First-principles data

Calculations on orthorhombic GePb2Sn (Pmm2) with r2SCAN+rVV10+SOC yield a V/N of 34.6 Å^3/atom.
With optB88-vdW, we obtain for orthorhombic BrI2La (Cmcm) a V/N of 37.8 Å^3/atom.
Calculations on trigonal vanadium oxide (V2O) (P-3m1) with HSE06 hybrid DFT yield a V/N of 10.2 Å^3/atom.
Calculations on rock-salt CNb with rev-vdW-DF2 yield a V/N of 11.3 Å^3/atom. As measured, it has a volume of 11.16 Å³/atom (diffraction).
Calculations on cubic Mg-Au-Al-Ga compound Mg4Au4AlGa3 (P-43m) with GGA-PBEsol yield a V/N of 19.7 Å^3/atom.
With GGA-PBEsol, we obtain for Ni5PdCu2 (I4/mmm) a V/N of 11.2 Å^3/atom.
Calculations on Pd2MgCu3 (P4/mmm) with r2SCAN meta-GGA yield a V/N of 13.7 Å^3/atom.
With DFT-LDA, we obtain for rhombohedral AsO6SbSc2 (R3m) a V/N of 13.9 Å^3/atom.
With HSEsol, we obtain for rhombohedral BeMg3S2Te2 (R3m) a V/N of 24.7 Å^3/atom.
With vdW-DF-cx, we obtain for trigonal sodium rhodium sulfide (NaRhS2) (P-3m1) a V/N of 17.9 Å^3/atom.
Calculations on cubic SrTiO3 (Pm-3m) with GGA-PBEsol yield a V/N of 11.8 Å^3/atom. In experiments on it, the volume is 11.85 Å³/atom (diffraction).
With PET-OMat-S (machine-learned potential), we obtain for monoclinic magnesium zinc telluride (Mg2ZnTe3) (Cc) a V/N of 32.9 Å^3/atom.